Computed values

In the lab, HfO2 (phase not stated) shows a smallest direct gap of 5.9 eV. At the DFT (LDA) level, cubic hafnia shows a theoretical Eg (direct) of 3.754 eV.
Experimentally, unstrained PbS0.5Se0.5 (alloy, Fm-3m) has a band gap of 0.33 eV (300 K). At the DFT-PBE level, Pb2SSe (R-3m) (biaxially strained by -1.2% in the (10-10) plane) shows a theoretical Eg (direct) of 0.404 eV.